ZrMoWTiO8 [#6]; PBE (remark: doubtful: it includes the strain energy of another functional's geometry); formation energy -2.42 eV atom⁻¹
Pb3C2Ge [#36]; PBEsol; formation energy 1.18 eV atom⁻¹
SrPbO2 [#123]; r²SCAN (remark: doubtful: it includes the strain energy of another functional's geometry); formation energy -2.07 eV atom⁻¹
Y5InN6 [#12]; PW91 (remark: doubtful: it includes the strain energy of another functional's geometry); formation energy -1.43 eV atom⁻¹
GeTiCSn [#160]; optB86b-vdW (remark: doubtful: it includes the strain energy of another functional's geometry); formation energy 0.23 eV atom⁻¹
ZrTi5N6 [C2/m]; PBE; formation energy -1.69 eV atom⁻¹
Y2Mn2O7 [Fd-3m]; PBEsol; formation energy -2.70 eV atom⁻¹
spinel CdGa2O4 [Fd-3m]; r²SCAN (remark: doubtful: it includes the strain energy of another functional's geometry); formation energy -1.87 eV atom⁻¹ [lab value: formation enthalpy = -1355 kJ/mol (298 K)]
L11 PtCo [R-3m]; LDA (remark: not the ground state; doubtful: it includes the strain energy of another functional's geometry); formation energy 0.05 eV atom⁻¹ [lab value: PtCo (P4/mmm): formation enthalpy = -26.8 kJ/mol (ordered)]
Hg6SSe5 [#146]; r2SCAN+D3(BJ); formation energy -0.24 eV atom⁻¹
Sn2SiGe3 [#8]; revPBE (remark: doubtful: it includes the strain energy of another functional's geometry); formation energy 0.07 eV atom⁻¹
TaWMo2P4 [#25]; r²SCAN; formation energy -0.69 eV atom⁻¹
TiSn2S3Se3 [#8]; r2SCAN+rVV10; formation energy -0.76 eV atom⁻¹
Au2O3 [Fdd2]; WC (remark: doubtful: it includes the strain energy of another functional's geometry); formation energy -0.08 eV atom⁻¹ [lab value: formation enthalpy = -13 kJ/mol (by differential scanning calorimetry)]
GaSbSe2Te [#160]; PBEsol+D3; formation energy -0.28 eV atom⁻¹
CuAu-ordered Ga2PAs [P-4m2]; PBE; formation energy -0.38 eV atom⁻¹